Calculated properties

crystal, symmetry, system, method, remark, result, expt.
GeO2, I-4m2, -, r2SCAN, -, maximum longitudinal piezoelectric stress coefficient 0.20 C/m2; largest longitudinal piezoelectric modulus d 4.7 pC/N; max. piezo charge constant d (shear mode) 9.7 pC/N; magnitude of the piezoelectric charge constant under hydrostatic pressure 0.0 pC/N; maximum longitudinal piezoelectric voltage coefficient g33* 111 mV m/N; square of the maximum thickness-mode electromechanical coupling factor 1.7 %, -
cupric molybdate, P-1, -, r2SCAN and HSE06, -, high-frequency relative permittivity 4.70; ε0 − ε∞ 5.47; optical index n 2.17; optical birefringence 0.231; optical reflectivity at photon energies below Eg 0.136; electronic part of the polarisability (αel) 9.52 Å³ per formula unit, -
Cd₃BeS₄, P-43m, -, HSE06, -, high-frequency relative permittivity 5.19; optical index n 2.28; optical birefringence 0.000; optical reflectivity at photon energies below Eg 0.152; electronic part of the polarisability (αel) 24.6 Å³ per formula unit, -
MgZr(PO₄)₂·4H₂O, P-1, -, r2SCAN, -, average on-site IFC (Mg) 187 N/m; average on-site IFC (Zr) 393 N/m; average on-site IFC (H) 267 N/m; average on-site IFC (P) 1013 N/m; average on-site IFC (O) 423 N/m, -
calcium zirconium trioxide, Cmcm, -, r2SCAN, has imaginary modes; without LO-TO splitting, highest-frequency Γ mode without LO–TO splitting 793 cm⁻¹, -
rubidium bisulfide, P2₁/m, -, r2SCAN+rVV10, -, vibrational free energy at 50 K 79 meV/atom; vibrational free energy at 100 K 74 meV/atom; vibrational free energy at 200 K 51 meV/atom; vibrational free energy at 298 K 19 meV/atom; vibrational free energy at 600 K -117 meV/atom; vibrational free energy at 1000 K -351 meV/atom, -
BiCrSnO₆, P4₂nm, -, r2SCAN+U, -, Bi RMS displacement per axis at 0 K 0.026 angstrom; Cr RMS displacement per axis at 0 K 0.035 angstrom; Sn RMS displacement per axis at 0 K 0.030 angstrom; O RMS displacement per axis at 0 K 0.055 angstrom, -
SrTiO3, Imma, electrons, r2SCAN+SOC, -, "Seebeck coefficient (1e+18 cm⁻³ doping, 300 K) -611 μV K⁻¹; Seebeck coefficient (1e+19 cm⁻³ doping, 300 K) -414 μV K⁻¹; Seebeck coefficient (1e+20 cm⁻³ doping, 300 K) -226 μV K⁻¹; Seebeck coefficient (1e+21 cm⁻³ doping, 300 K) -84 μV K⁻¹", -
Sr₂CoReO₆, R-3, -, r2SCAN+U, -, dNN(Re–O) 1.91 angstrom; dNN(Co–O) 2.07 angstrom; dNN(Sr–O) 2.56 angstrom, -
YbCoGa₅, P4/mmm, -, r2SCAN, without LO-TO splitting, highest-frequency Γ mode without LO–TO splitting 254 cm⁻¹, -
HgSnSe, P3m1, -, r2SCAN+SOC, "The undoped crystal's own electrons and holes change the coefficient by 10 μV/K or more up to 10²⁰ per cm³ at 300 K, up to 10²¹ at 600 K and up to 10²¹ at 900 K, and the second set's often at heavier doping and lower temperature too. Those values, of which some even have their sign reversed, hang on the overlap, and on giving electrons and holes the same relaxation time. r2SCAN can close a real gap. HSE06 gives these bands no gap", undoped conductivity σ divided by scattering time τ at 300 K 55 ×10¹⁸ per Ω m s; undoped conductivity σ divided by scattering time τ at 600 K 63 ×10¹⁸ per Ω m s; undoped conductivity σ divided by scattering time τ at 900 K 74 ×10¹⁸ per Ω m s, -
gallium sesquitelluride, Imm2, mobile electrons, r2SCAN+SOC, "The undoped crystal's own electrons and holes change the coefficient by 10 μV/K or more up to 10¹⁸ per cm³ at 600 K and up to 10¹⁹ at 900 K, and the second set's often at heavier doping and lower temperature too. Those values hang on the gap, and on giving electrons and holes the same relaxation time. r2SCAN usually makes a gap too narrow. HSE06 gives these bands a gap of 0.92 eV", "Seebeck coefficient (1e+18 cm⁻³ doping, 900 K) -182 μV K⁻¹; Seebeck coefficient (1e+19 cm⁻³ doping, 900 K) -349 μV K⁻¹; Seebeck coefficient (1e+20 cm⁻³ doping, 900 K) -273 μV K⁻¹; Seebeck coefficient (1e+21 cm⁻³ doping, 900 K) -118 μV K⁻¹", -
trilead tetraoxide, P4₂/mbc, -, r2SCAN, -, Raman shift Δν̃ of the most intense peak 121 cm⁻¹; percent of the area under the Raman spectrum due to the strongest band 35; Raman efficiency of the strongest peak 810 ×10⁻⁹ per cm per sr; Raman scattering efficiency integrated over the whole spectrum 2300 ×10⁻⁹ per cm per sr; orientationally averaged clamped-ion permittivity 5.25, -
wurtzite-stannite Cu₂HgGeS₄, Pmn2₁, at 300 K, r2SCAN, -, median MFP of heat-carrying phonons 100 nm; thermal-conductivity-weighted median phonon group velocity 1.9 km s⁻¹; median τph (heat carriers) 48 ps, -
CuAu-ordered Ga2AsP, P-4m2, holes, HSE06+SOC, -, maximum PF/τ at 300 K 9.5 ×10¹⁰ W/(m K² s); maximum PF/τ at 600 K 33 ×10¹⁰ W/(m K² s); maximum PF/τ at 900 K 66 ×10¹⁰ W/(m K² s), -
diindium trisulfide, Imm2, -, r2SCAN+rVV10, without LO-TO splitting, highest-frequency Γ mode without LO–TO splitting 360 cm⁻¹, "In2S3 (beta, I41/amd): highest zone-centre phonon 368 cm⁻¹ (300 K, Raman)"
LiSbF6, R-3, -, r2SCAN, -, formation energy per atom -2.74 eV atom⁻¹, -
Mg2FeTeO6, P1, -, r2SCAN+U and HSE06, -, high-frequency relative permittivity 3.60; ε0 − ε∞ 6.79; optical index n 1.90; optical birefringence 0.028; optical reflectivity at photon energies below Eg 0.096; electronic part of the polarisability (αel) 12.0 Å³ per formula unit, -
YMnAlO₅, Pbam, -, r2SCAN+U, -, frequency of the highest phonon mode 826 cm⁻¹; frequency of the uppermost LO branch as q → 0 826 cm⁻¹; average phonon frequency 427 cm⁻¹; Debye temperature from the mean phonon frequency 820 K; widest phononic band gap 0 cm⁻¹; vibrational energy at 0 K 79.5 meV/atom, -
La₃NiGaS₇, P6₃, -, r2SCAN and HSE06, -, highest polar LO phonon frequency 391 cm⁻¹, -
Zn₂CrN₃, Cmc2₁, at 600 K, r2SCAN, -, lattice contribution to the thermal conductivity along a within one grain of size 100 nm 5.1 W m-1 K-1; b-axis κph within one 100 nm crystallite 5.5 W m-1 K-1; phonon thermal conductivity in the c direction inside one 100 nm grain 5.9 W m-1 K-1, -
1T-stannic sulfide, -, hole-type charge carriers, HSE06+SOC, -, "Seebeck coefficient (1e+21 cm⁻³ doping, 900 K) 274 μV K⁻¹", -
GaAlP₂, P-4m2, -, r2SCAN, -, high-frequency relative permittivity 8.33; ε0 − ε∞ 2.13; optical index n 2.89; optical birefringence 0.003; optical reflectivity at photon energies below Eg 0.236; electronic part of the polarisability (αel) 13.8 Å³ per formula unit, -
YPt5Sb, P4/mmm, -, PBEsol+SOC, -, Eliashberg coupling constant λ 0.09; proportion of the total e-ph coupling strength λ carried by the three lowest-lying branches 47 %; superconducting critical temperature Tc 0.00 K; superconducting Tc from anisotropic theory 0.00 K; Sommerfeld constant γ including the electron-phonon factor (1 + λ) 2.0 mJ/(K² mol of formula units); Fermi-level density of states g(EF) summed over spin 0.11 per eV per atom, -